First-principles data

HISS run on monoclinic Nb1 Si2 Zr1 in P21/m, no. 11 finished: calculated band gap = 0.0 eV
DFT-LDA run on monoclinic Bi6 S2 Se2 Te5 in C2/m, no. 12 finished: calculated band gap = 0.3 eV
HSE06 hybrid DFT run on HfAuAl in F-43m, +0.5% biaxial strain in the (001) plane finished: calculated band gap = 0.9 eV
PBEsol+DMFT run on VS2 in R-3m, -1.6% biaxial strain in the (0001) plane finished: calculated band gap = 0.0 eV
DFT (PBEsol) run on tetragonal Ir2 Pt1 Ti3 in P4/mmm, no. 123 finished: calculated band gap = 0.0 eV
r2SCAN+rVV10 run on rhombohedral Co3 Ge2 in R-3m, no. 166 finished: calculated band gap = 0.0 eV
GW (G0W0 from r2SCAN) run on cubic calcium hexafluoroplumbate in Fm-3m, no. 225, at 2 gigapascals finished: calculated band gap = 7.7 eV
PBEsol+U run on tetragonal ordered Cd0.25Zn0.75Se in P-4m2, no. 115, (110)-plane biaxial strain: -0.75% finished: calculated band gap = 1.2 eV; vs lab value: Cd0.25Zn0.75Se (alloy, F-43m): band gap 2.46 eV (film, 15 K, photoluminescence)
r2SCAN meta-GGA run on orthorhombic magnesium silicon nitride in Pna21, no. 33 finished: calculated band gap = 4.8 eV; vs lab value: band gap 5.6 eV (wurtzite-type superstructure, orthorhombic, powder, X-ray absorption and emission spectroscopy)
vdW-DF2 run on trigonal N3 Ti5 W1 in P3m1, no. 156 finished: calculated band gap = 0.0 eV
evGW0@r2SCAN run on orthorhombic I3 Rb2 Tl1 in Immm, no. 71 finished: calculated band gap = 5.7 eV
HISS run on trigonal Cl6 Cs1 Pb1 Tl1 in P312, no. 149, (11-20)-plane biaxial strain: -1% finished: calculated band gap = 3.5 eV
DFT (PBEsol) run on tetragonal Cs1 F3 Li1 Na1 in I4mm, no. 107 finished: calculated band gap = 6.2 eV
HSE06 hybrid DFT run on cubic Ge4 Mg3 Sr5 in P-43m, no. 215 finished: calculated band gap = 1.0 eV
DFT-LDA run on CrC in Fm-3m, -1.6% biaxial strain in the (110) plane finished: calculated band gap = 0.0 eV
HSE06 hybrid DFT run on SrCaO4 in C2, +3% biaxial strain in the (001) plane finished: calculated band gap = 5.1 eV
HSE06 hybrid DFT run on tetragonal Au1 C1 Fe1 Sc2 in P4/mmm, no. 123, at 4 gigapascals finished: calculated band gap = 0.0 eV
LMBJ run on tetragonal hafnium germanate in I41/a, no. 88, +2.4% biaxial strain parallel to (001), zero out-of-plane strain finished: calculated band gap = 6.0 eV
HSE03 run on tetragonal Al1 As3 Ga2 in I-4m2, no. 119 finished: calculated band gap = 1.6 eV
r2SCANh run on trigonal Ba1 O6 Se1 Sn1 in P312, no. 149 finished: calculated band gap = 3.9 eV
HSE06 hybrid DFT run on orthorhombic S1 Se1 Te4 Zn6 in I222, no. 23, -2.4% biaxial strain parallel to (010), zero out-of-plane strain finished: calculated band gap = 1.3 eV
HSE06 hybrid DFT run on tetragonal In1 V2 in I4/mmm, no. 139, (001)-plane biaxial strain: -3% finished: calculated band gap = 0.0 eV
r2SCAN meta-GGA run on orthorhombic Au1 Ga1 V4 in Cmmm, no. 65 finished: calculated band gap = 0.0 eV
r2SCAN meta-GGA run on BaSrMgSb2 in Cmc21 finished: calculated band gap = 0.9 eV